Simulation summary

1. CsO (space group Immm, #71), (010) face, 6.4 Å film: DFT-r2SCAN avg. NN distance rNN 2.183 angstrom, film thickness (nucleus to nucleus) 4.308 angstrom, minimum distance between any two atoms 1.510 angstrom
2. corundum-type In2O3, (10-11) face, 6.9 Å film: PET-MAD-S 1.6 (machine-learned potential) surface energy per unit area 1.11 J/m2
3. wurtzite ZnO, (10-10) face, 5.6 Å film: LDA+U ionization potential (IP) 6.68 eV [measured: ionisation energy 7.82 eV ((10-10) face)]
4. Tl2Ga2Se3Te (space group P3m1, #156): PBE+D3(BJ) cell length a 4.018 angstrom, c-axis length 16.34 angstrom
5. RuCoGeSi (space group P2_1, #4): DFT-PBE density of states within about 0.2 eV of the Fermi energy 0.404 states/eV per atom, spin polarisation near the Fermi level -20.79 %, largest local spin magnetic moment μ_spin 0.759 μ_B
6. Ti4Ge2Ni3Si3 (space group C2): DFT-PBEsol (remark: doubtful: the cell and its end members may not have kept one structure) energy relative to the composition-weighted average of Ti2GeSi3 and Ti2GeNi3 in their C2 forms 103.8 meV atom⁻¹
7. FeTaO4 (space group P2_1/c, #14): DFT-r2SCAN (remark: not the ground state) heat of formation -2.48 eV per atom
8. GaAlPAs (space group R3m, #160), point defect V_As^{0}, 28-atom cell, from the pure elements: DFT-r2SCAN formation energy E_f 4.07 eV
9. Hf4TiC2N3 (space group Cm), neutral Ti-on-Hf antisite (site 3 of 4), 30-atom cell, from the pure elements: optB88-vdW (remark: doubtful: it includes the strain energy of another functional's geometry) formation energy E_f 0.19 eV
10. ZrAl3-type Pd3Tl, point defect V_Pd^{0} (site 1 of 3), 32-atom cell: r²SCAN+D3(BJ)-ATM density of states within about 0.4 eV of the Fermi energy 0.383 states/eV per atom
11. Sr2TiSnO6 (space group I4/m, #87): DFT-PBEsol theoretical E_gap 3.08 eV
12. In2GaSbAs2 (space group P3m1), neutral Ga vacancy (next to 1 As and 3 Sb), 48-atom cell: DFT-HSE06 (remark: doubtful) total magnetization of the cell 0.500 μ_B, largest local spin magnetic moment μ_spin 0.026 μ_B
13. CuPt-ordered In0.5Al0.5P (space group R3m, #160): HSE03 theoretical E_gap 1.88 eV [measured: In0.5Al0.5P (alloy, F-43m): smallest direct gap 2.61 eV (film, 6e+17 carriers per cm³, p-type cladding layer in laser structure, photoreflectance)]
14. CeLaTe6 (space group Amm2, #38): PBE+D3(BJ) largest local spin magnetic moment μ_spin 0.669 μ_B
15. Co2Ni3 (space group Immm, #71), (001) face, 6.1 Å film: MEAM (force field) surface energy per unit area 2.04 J/m2
16. hexagonal diamond Si, (0001) face, 12.7 Å film, hydrogen-capped: DFT-PBE γ (relative to bulk and molecular H2) 0.105 J/m2
17. ordered Ge1.5Si1.5N4 (space group P-6, #174), point defect Si_N^{0} (next to 3 Si), 28-atom cell, from the pure elements: optB86b-vdW (remark: doubtful: it includes the strain energy of another functional's geometry) formation energy E_f 8.03 eV
18. ordered AlP0.6As0.4 (space group Cm, #8), point defect V_As^{0} (site 2 of 2), 30-atom cell: DFT-PBEsol (remark: doubtful) total magnetization of the cell 0.323 μ_B, largest local spin magnetic moment μ_spin 0.024 μ_B
19. K2AgP (space group Cmcm, #63): PET-MAD-S 1.6+D3(BJ) (machine-learned potential) max. Γ phonon freq. (computed cell) 304.6 cm-1
20. TiGaSb (space group Fdd2, #43), (100) face, 6.6 Å film: DFT (LDA) density of states within about 0.2 eV of the Fermi energy 0.900 states/eV per atom
21. InGa3Al4O12 (space group R3, #146): DFT-PBEsol heat of formation -2.46 eV per atom
22. HfWVC3 (space group P3m1): DFT-PBE heat of formation -0.42 eV per atom
23. layered LiCoO2, point defect V_Co^{0}, 28-atom cell, from the pure elements: r²SCAN+rVV10 (remark: doubtful: it includes the strain energy of another functional's geometry) formation energy E_f 4.02 eV
24. SiC (space group Imm2, #44), point defect B_C, under +2.25% of biaxial strain in the (110) plane, 1 in 16: PBE+D3 (remark: doubtful: it includes the strain energy of another functional's geometry) substitutional energy 1.95 eV